Sr3Ru2O7 (I4/mmm)
functional: CHGNet 0.3.0 (machine-learned potential)
volume: 13.6 Å³ per atom
experiment: volume 12.96 Å³/atom (diffraction)

cubic TaCu (Pm-3m, cubic)
functional: vdW-DF3-opt1
density of states within about 0.2 eV of the Fermi level: 0.492 states/eV per atom
mean Fermi velocity: 3.843 10⁵ m/s

FeZn2 (I4/mmm), spins parallel
functional: DFT-PBEsol
density of states within about 0.4 eV of the Fermi level: 0.488 states/eV per atom
spin polarisation near the Fermi level: -26.89 %
largest spin moment on one atom: 2.327 μB

monoclinic C2I4O2Pt2 (C2/c, monoclinic)
functional: rVV10
remark: doubtful
hole mass (harmonic mean over directions): 2.015 m_e

orthorhombic NiPt3Te4 (Fmmm, orthorhombic), (001)-plane biaxial strain: +3%
functional: DFT-r2SCAN
lattice constant a: 7.988 Å
lattice constant b: 8.147 Å
lattice constant c: 13.13 Å
density: 8.976 g/cm³
mean distance to the nearest neighbour: 2.565 Å
shortest distance from Ni to its first shell of neighbours: 2.530 Å

tetragonal Ni3Ga (I4/mmm, tetragonal), uniaxial strain ε = +0.75% along [110]
functional: AM05
remark: doubtful: the average over energy may be far from the value at the Fermi level itself, and can even change the other way
density of states within about 0.2 eV of the Fermi level: 1.249 states/eV per atom

rhombohedral InAlTe2 (R-3m, rhombohedral)
functional: DFT-r2SCAN
lattice constant a: 4.141 Å
density: 5.730 g/cm³
mean distance to the nearest neighbour: 2.968 Å

tetragonal ScTaN2O (P4mm, tetragonal), pressurized to 10 GPa
functional: DFT-HSE06
electron effective mass: 0.28 electron masses

rhombohedral VWZr2C4 (R-3m, rhombohedral)
functional: DFT-r2SCAN
calculated band gap: 0.00 eV

tetragonal LaZnAl2Sn (I4mm, tetragonal)
functional: vdW-DF-C09
volume: 21.8 Å³ per atom

rhombohedral CsIO3 (R3m, rhombohedral), (0001)-plane biaxial strain: -2.4%
functional: DFT-r2SCAN
remark: doubtful: two programs disagree under PBEsol
calculated smallest direct gap: 3.226 eV
experiment: unstrained CsIO3 (R3m): band gap 4.2 eV (powder)

RuRh2Al3 (P4/mmm)
functional: HLE17
density of states within about 0.2 eV of the Fermi level: 0.255 states/eV per atom